compound; space group; case; measured; functional; remark; result
In₄Sc₂O₉; P-3c1, #165; -; -; DFT-r2SCAN; -; largest eigenvalue of κ_lat (r2SCAN, phonon BTE, T = 300 K) 10.42 W/(m K)
IrAc₆O₁₂; R-3, #148; -; -; Boltzmann equation in r2SCAN; -; "wave-like tunneling fraction of the lattice thermal conductivity at 300 K from the Boltzmann transport equation with r2SCAN 9.00 %; average phonon broadening relative to mode frequency at 300 K from the BTE with the r2SCAN functional 2.23 %"
Y₅Si₃H; P6₃/mcm, #193; (10-11) facet; -; DFT-r2SCAN; -; E_vac − EF 3.07 eV
Ga₂Se₃; I4₁md, #109; -; Ga2Se3 (phase not stated): band gap 1.9 eV; DFT-r2SCAN; -; calculated E_gap 2.29 eV
TbAgTe2; P-421m; -; -; r2SCANh; without LO-TO splitting; top zone-centre optical mode 151 1/cm
Al₂NdGe₂; P-3m1, #164; -; -; vdW-DF-cx; 4f moments left out; total magnetic moment per atom 0.00 μB/atom
YLi₅S₄; Immm, #71; -; -; DFT-r2SCAN; -; "ρ 2.26 g cm⁻³; energy relative to the most stable decomposition products 44 meV per atom; cohesive energy of the solid 4.09 eV per atom"
face-centered cubic Zr; -; -; Zr (P63/mmc): superconducting temperature 0.546 K (magnetic); isotropic Eliashberg theory in PBEsol; -; superconducting critical temperature Tc from the isotropic Eliashberg equations 11.8 K
FeCu₄Ge₂S₇; C2, #5; (201) facet; -; DFT-r2SCAN; may be polar; surface energy γ 0.56 J m⁻²
RuMoNb₆; I4/mmm, #139; (112) facet; -; r2SCAN+rVV10; -; E_vac − EF 3.86 eV
SnTl₂Cl₆; Fm-3m, #225; -; volume 27.53 Å³/atom (diffraction); DFT-r2SCAN; -; volume per atom 28.0 Å³/atom
RuB₄; Pmmn, #59; -; -; DFT-r2SCAN; -; bulk modulus 280 GPa
Mg₂GeO₄; Fd-3m, #227; -; Mg2GeO4 (spinel, Fd-3m): optical gap 5.1 eV (film, spectroscopic ellipsometry); DFT-HSE06; -; calculated E_gap 5.28 eV
TiLi₈O₆; P6₃cm, #185; -; -; DFT-r2SCAN; -; "shear modulus G 53 GPa; Young's modulus 129 GPa"
Al₂InP₃; Imm2, #44; (011) facet; -; DFT-r2SCAN; may be polar; surface energy γ 1.16 J m⁻²
GaNdSrO₄; I4mm, #107; (110) facet; -; r2SCAN+rVV10; may be polar; surface energy γ 2.63 J m⁻²
Mg2In6Sn; P-1; (001) surface; -; DFT-r2SCAN; -; surface energy γ 0.48 J m⁻²
pyrochlore Ru₂Bi₂O₇; -; -; -; r2SCAN, from the optical spectrum; -; Drude plasma frequency 1.69 eV
Ga2TeSe2; I41md; -; -; AMSET without the carriers' screening of phonons (r2SCAN's bands fitted to HSE06's, with spin-orbit coupling); -; "fraction of hole scattering due to polar phonons in the pure crystal at 300 K 98 %; ratio of the maximum p-type power factor along the best axis to the worst-axis power factor at the same carrier concentration (AMSET, 300 K) 2.0; maximum p-type power factor along the best axis at 300 K from AMSET 3.3 μW/(cm K²); hole conductivity σp from AMSET (10¹⁹ holes/cm³, 300 K) 45 S/cm; μp from AMSET at 300 K and 10¹⁹ holes/cm³ 28 cm²/(V s)"
zinc-blende GaAs; -; carriers: electrons, per-atom: 0.1; -; DFT-r2SCAN; -; "r2SCAN superconducting transition temperature at a doping of 0.1 electrons per atom 3.2 K; superconducting critical temperature Tc at an electron doping of 0.1 per atom (anisotropic theory, r2SCAN) 3.3 K; electron-phonon coupling strength calculated with r2SCAN for 0.1 added electrons per atom 0.71; logarithmic moment ω_log of the r2SCAN Eliashberg spectral function at a doping level of 0.1 e⁻/atom 8.5 meV"
CuLuSrS₃; Cmcm, #63; -; -; DFT-r2SCAN; -; E_form -1.92 eV per atom
orthorhombic MgSiN₂; -; temperature: 300, grain: 1000; thermal conductivity 23 W/(m K) (polycrystal, 300 K); Boltzmann equation in PET-MAD, on a structure that the potential relaxed and DFT didn't; -; "average κL at 300 K (MLIP, BTE) 50.13 W/(m K); MLIP-BTE lattice thermal conductivity κL in the best-conducting direction at 300 K 51.76 W/(m K); κL along the lowest-κ direction at 300 K (MLIP, BTE) 47.38 W/(m K); lattice thermal conductivity anisotropy ratio κ_max/κ_min at 300 K (BTE, machine-learned potential) 1.09; average isotopically pure lattice thermal conductivity at 300 K (BTE, machine-learning potential) 52.23 W/(m K); average phonon linewidth-to-frequency ratio at 300 K from the Boltzmann transport equation with a machine-learned interatomic potential 0.46 %"
Pd₃Ge₄; R-3m, #166; -; -; linear response in r2SCAN; -; electron-phonon coupling parameter λel-ph 1.14
ZrSc₄N₄; R-3m, #166; -; -; DFT-r2SCAN; -; total magnetic moment per atom 0.00 μB/atom
Ca2RuGe2; C2/m; (20-1) surface; -; DFT-r2SCAN; -; E_vac − EF 2.45 eV
Th₅BS₄; I4/m, #87; (310) facet; -; DFT-r2SCAN; -; E_vac − EF 2.39 eV
rock-salt ZrN; -; spin-orbit: if heavy; superconducting temperature 10.7 K (B1, NaCl type); isotropic Eliashberg theory in r2SCAN; -; superconducting critical temperature Tc from the isotropic Eliashberg equations 13.6 K
langasite-type TaGa₃Ba₃Si₂O₁₄; -; -; -; DFT-r2SCAN; -; "r2SCAN phonon thermal conductivity in the a direction at 300 K from Boltzmann transport theory 2.61 W/(m K); κL along b at 300 K (r2SCAN, phonon BTE) 2.61 W/(m K); r2SCAN BTE lattice thermal conductivity along c at 300 K 4.00 W/(m K); MFP below which phonons contribute 50% of κ_lat at 300 K (r²SCAN, BTE) 51.0 nm; r2SCAN-BTE orientationally averaged lattice thermal conductivity at 300 K in the isotopically pure limit 3.09 W/(m K); τ_4ph⁻¹/τ_tot⁻¹ for heat-carrying modes (r2SCAN-BTE, T = 300 K) 7.5 %"
In₃AuZr₄; P4/mmm, #123; -; -; the bands' velocities (r2SCAN, with PBEsol's spin-orbit correction); -; r2SCAN plasma energy including any spin-orbit correction 3.91 eV
CdGe₂I₆; P-31m, #162; -; -; HSE06+D3; -; E_form -0.44 eV per atom
Al₃Ca₃N₅; P-1, #2; -; -; r2SCAN, of the electrons alone, at long wavelengths; -; "birefringence Δn 0.038; index of refraction (n) 2.190"
ThY₄N₄; I4/m, #87; -; -; the Boltzmann equation for a metal (on r2SCAN's electron-phonon coupling, with PBEsol's spin-orbit correction); -; "electronic mean free path ℓ at T = 300 K from r²SCAN, with any spin–orbit coupling correction included 5.4 nm; phonon-limited electrical resistivity at 300 K (r2SCAN, including any spin-orbit correction) 40.91 μΩ·cm; 300 K resistivity of 8-nm-wide square nanowires from r2SCAN, corrected for spin-orbit interaction where applicable 58.1 μΩ·cm; Drude momentum relaxation time of electrons at 300 K in r2SCAN, with any spin-orbit coupling correction included 9.9 fs; r2SCAN electrical resistivity anisotropy ratio (max/min, including any SOC correction) 1.10; ρph(300 K) along the best-conducting direction (r2SCAN, SOC-corrected where applicable) 39.73 μΩ·cm"